Calculated properties

When Pb3Ti2SnO9 (lead titanium tin oxide) in P4mm, No. 99 (-1.5% biaxial strain in the (001) plane) is calculated with HSE06, the calculated bandgap energy is 2.90 eV.

We ran LDA on monoclinic MoTe2 (+2% biaxial strain in the (001) plane) and found that its calculated bandgap energy is 0.00 eV. When MoTe2 (1T', P21/m) is measured, the optical gap is 0.06 eV (monolayer, mechanically exfoliated, approximate, FTIR absorption).

We ran LDA on CsSrBr3 (cesium strontium bromide) in Pnma, No. 62 and found that its calculated bandgap energy is 4.11 eV.

We ran BLYP on intermetallic Ti4Ir7Co in C2/m, No. 12 (on the lattice of Sc4Ir7Co) and found that its calculated bandgap energy is 0.00 eV.

We ran PBEsol on ScAlO3 (scandium aluminum oxide) in Pm-3m, No. 221 and found that its calculated bandgap energy is 1.45 eV.

When CdCl2 (cadmium chloride) in R-3m, No. 166 is calculated with PBE, the calculated bandgap energy is 3.46 eV. When it is measured, the band gap is 6.4 eV (single crystal, near-normal-incidence reflectance).

We ran r2SCAN on TiSn3S4Te4 in C2/m, No. 12 and found that its calculated bandgap energy is 0.00 eV.

We ran PBE on TaSiC2 in R3m (-1.6% uniaxial strain along [1-100]) and found that its calculated bandgap energy is 0.00 eV.

When a sheet of In2SeS (+2.4% biaxial strain in its plane) is calculated with HSE06@PBE, the calculated bandgap energy is 2.10 eV.

We ran PBE on PbGe3 (lead germanide) in P63mc, No. 186 and found that its calculated bandgap energy is 0.00 eV.

We ran PBEsol on intermetallic LiDyPd4 in F-43m, No. 216 (-0.75% biaxial strain in the (001) plane) and found that its calculated bandgap energy is 0.00 eV.

When a sheet of TiS2 (titanium sulfide) is calculated with rSCAN, the calculated bandgap energy is 0.34 eV.

We ran HSE06@PBE on W3S5Se in Cm, No. 8 (+1% biaxial strain in the (001) plane) and found that its calculated bandgap energy is 1.29 eV.

We ran HSE06 on Ag3Bi2SbSe6 in P-3m1, No. 164 and found that its calculated bandgap energy is 0.50 eV.

We ran LDA on PbGeH8 in Amm2, No. 38 (on the lattice of PbSnH8) and found that its calculated bandgap energy is 0.00 eV.

When SrSO3 in P21/m, No. 11 is calculated with HSE06@PBE, the calculated bandgap energy is 5.92 eV.

We ran PBE on HfCrN2 (hafnium chromium nitride) in P-6, No. 174 (on the lattice of HfMoN2) (remark: doubtful) and found that its calculated bandgap energy is 0.00 eV.

We ran HSE06 on ScNbAs2 in P-6m2 (at 7.5 GPa) and found that its calculated bandgap energy is 0.00 eV.

We ran HSEsol on Zn3InAlO6 (zinc indium aluminum oxide) in R3m, No. 160 (+1% biaxial strain in the (0001) plane, other dimensions held) and found that its calculated bandgap energy is 2.92 eV.

We ran HSE06 on BaSrZrTiO6 in Pmm2, No. 25 (-1.5% uniaxial strain along [001]) and found that its calculated bandgap energy is 3.92 eV.

When intermetallic MnFe3 in Cmmm, No. 65 is calculated with rSCAN, the calculated bandgap energy is 0.00 eV.

When A-La2O3 (-3% biaxial strain in the (0001) plane) is calculated with r2SCANh+D4, the calculated bandgap energy is 5.04 eV. Measurements on unstrained La2O3 (P-3m1) find a band gap of 6.0 eV (approximate).

When GaAl3P3As in R3m, No. 160 (-1.2% uniaxial strain along [0001]) is calculated with r2SCAN+D3(BJ), the calculated bandgap energy is 1.71 eV.

We ran GFN1-xTB (tight binding) on GeSi11 in Cm and found that its calculated bandgap energy is 0.51 eV.

When WP (tungsten phosphide) in Fm-3m, No. 225 is calculated with PBE, the calculated bandgap energy is 0.00 eV. In the lab, WP (Pnma) shows a band gap of 0 eV (a metal, no gap).

We ran HSE06@PBE on beta-GaN (+1.5% uniaxial strain along [111]) and found that its calculated bandgap energy is 2.63 eV. When unstrained GaN (zincblende, F-43m) is measured, the band gap is 3.3 eV (direct).

We ran PBEsol on Pb2ZrTiO6 (lead zirconium titanium oxide) in P4mm, No. 99 (+1.5% uniaxial strain along [110]) and found that its calculated bandgap energy is 2.34 eV.

We ran PBEsol on ZrTiN2 (zirconium titanium nitride) in P4/mmm, No. 123 (-0.5% uniaxial strain along [001]) and found that its calculated bandgap energy is 0.00 eV.

We ran PBE on HfZrSi2 (hafnium zirconium silicide) in P21/m, No. 11 (+0.5% biaxial strain in the (001) plane) and found that its calculated bandgap energy is 0.00 eV.

We ran vdW-DF-cx on In3AlP4 (indium aluminum phosphide) in Cm, No. 8 (-2.4% uniaxial strain along [001], other dimensions held) and found that its calculated bandgap energy is 1.14 eV. Experimentally, In3AlP4 (alloy, P63mc) has a band gap of 2.05 eV (nanostructure, 300 K, cathodoluminescence).

When SnSiSe4 in C2, No. 5 (+1% biaxial strain in the (001) plane) is calculated with HSE06@PBE, the calculated bandgap energy is 1.77 eV.

We ran rSCAN on defect chalcopyrite CdGa2Se4 and found that its calculated bandgap energy is 1.92 eV. When it is measured, the band gap is 2.43 eV (defect chalcopyrite, 298 K).